First-principles data

| formula | space group | system | functional | result | lab value |
|---|---|---|---|---|---|
| Na2BaW2O8 | R-3 | (0001) surface | DFT-r2SCAN | surface energy 0.37 J/m2 | - |
| TlGaGeSiO6 | I41/a | - | DFT-r2SCAN | density 4.95 g/cm³; energy above competing phases 1 meV/atom; cohesive energy 5.17 eV/atom | - |
| ZnIr₂Se₄ | Fd3̄m | - | DFT-HSE06 | theoretical band gap 1.64 eV | - |
| CdTiO₃ | R3c | - | r2SCANh | theoretical least direct gap 3.95 eV; theoretical band gap with spin-orbit coupling 3.94 eV; density 6.17 g/cm³; energy above competing phases 30 meV/atom | CdTiO3 (orthorhombic, Pnma): density 6.5 g/cm³ (298 K); CdTiO3 (Pnma): band gap 2.8 eV (powder, diffuse reflectance) |